Al2 Co8 Mo1 Ta1 (P3m1) / r2SCAN meta-GGA (remark: doubtful) / shear modulus (Hill average): 34.39 GPa / Young's modulus (Hill average): 97.05 GPa / elastic constant C11: 249.8 GPa / elastic constant C12: 159.2 GPa / elastic constant C13: 131.2 GPa / elastic constant C33: 295.7 GPa
Al2 Ir3 Ta1 (P4/mmm) / HSE06 hybrid DFT (remark: without LO-TO splitting) / highest zone-center phonon: 425 cm⁻¹
Co1 Mn1 Sn1 Ti1 (F-43m) / HISS / bulk modulus: 211 GPa
Nb2N (I41/amd) / r2SCAN meta-GGA / volume: 13.3 Å³ per atom
Au1 Hf3 N1 (Pm-3m), (110) biaxial strain, ε = -1% / r²SCAN+D3(BJ)-ATM / volume: 16.6 Å³ per atom
Cr4Fe (I4/m) / MACE-MPA-0 (machine-learned potential) / formation energy: 0.10 eV per atom
Mo4 S6 Se1 Te1 (Pm) / rev-vdW-DF2 / formation energy: -0.87 eV per atom
Lu2Nb2SiO9 (C2/m) / r2SCAN meta-GGA (remark: doubtful: the gap is so narrow that the bands may be inverted) / electron effective mass: 1.25 electron masses
In3 Sb1 Se6 (P21/m), keeping the SbIn3S6 lattice / r2SCAN meta-GGA / computed band gap: 1.19 eV
Pt2 Se5 Te3 V2 (P3m1) / OFR2 (remark: doubtful: it includes the strain energy of another functional's geometry) / formation energy: -0.45 eV per atom
As1 B3 In1 P3 (Cm) / r2SCAN meta-GGA / volume: 15.4 Å³ per atom
Cu5 In1 Zn4 (P4/mmm) / rev-vdW-DF2 (remark: doubtful: it includes the strain energy of another functional's geometry) / formation energy: -0.04 eV per atom
Ag5 Sb1 Se4 (C2/m) / PET-MAD-S 1.6 (machine-learned potential) / bulk modulus: 57 GPa
S2 Se4 V2 W1 (P3m1), [11-20], [1-100] shear strain component = +3% / r²SCAN+D3(BJ) / magnetic moment: 0.22 μB per atom
Pt2 S3 Se3 Ti1 (P3m1), (0001) biaxial strain, ε = -0.8% / HSE06+D3 / computed smallest direct gap: 0.924 eV / energy relative to the unstrained cell: 1.430 meV/atom / mean in-plane stress, positive in tension: -1.495 GPa
Sn4 Te5 Zn1 (R-3m) / PET-OMat-S (machine-learned potential) / formation energy: -0.27 eV per atom
Ag2 Al6 Mo1 Ni1 (Amm2), pressure: 9 GPa / HSE06 hybrid DFT / computed band gap: 0.00 eV
Zn2Bi2O7 (C2/m) / DFT (PBEsol) / volume: 14.5 Å³ per atom
Br6 Co1 Pt1 (C2/m), (010)-layered antiferromagnetic order / r²SCAN+rVV10 / volume: 28.0 Å³ per atom
Au2 Gd2 In1 (P4/mbm) / r2SCAN meta-GGA / volume: 24.0 Å³ per atom
Ge1 Te2 (Pa-3) / r²SCAN+rVV10 (remark: doubtful) / density of states within about 0.4 eV of the Fermi level: 0.437 states/eV per atom
Fe1 Lu1 Si1 (Pnma) / HSE06 hybrid DFT (remark: doubtful: a missing or small moment may come from starting with too little spin, or none) / formation energy: -0.15 eV per atom
Au1 Cl6 Cs2 Cu1 (I4/mmm) / HSE06 hybrid DFT / volume: 30.6 Å³ per atom
Hg2 La1 Na1 P2 (P-3m1) / BLYP / density of states within about 0.2 eV of the Fermi level: 0.304 states/eV per atom
infinite-layer LaNiO2 / optPBE-vdW / magnetic moment: 0.04 μB per atom
C6H2B2Cl2O4 (P-1), pressure: 4 GPa / HSE06+D3 / computed smallest direct gap: 4.410 eV
Hf1 Li2 N6 Zr3 (Cm), pressure: 2 GPa / HSE06 hybrid DFT / volume: 11.5 Å³ per atom
Cr1 Fe3 S4 (P-43m) / DFT-LDA / magnetic moment: 0.12 μB per atom
Cl3 In1 K1 (R3) / DFT (PBEsol) / electron effective mass: 0.54 electron masses
Au1 Cu3 S2 (R32), under uniaxial strain of +1.5% in the [0001] direction / SevenNet-l3i5 (machine-learned potential) / energy relative to the unstrained cell: 0.456 meV/atom / uniaxial stress, positive in tension: 0.480 GPa
Sb2O3 (Pccn), -0.75% uniaxial strain along [001] / DFT (PBEsol) (remark: without LO-TO splitting) / highest zone-center phonon: 658 cm⁻¹; vs measured: unstrained Sb2O3 (Pccn): highest zone-centre phonon 683.3 cm⁻¹ (powder, Raman)
C7H10O5 (P1) / G0W0+BSE / binding energy of the lowest direct exciton: 4.001 eV / energy of the lowest bright exciton: 6.632 eV / refractive index at 589 nm with excitons: 1.553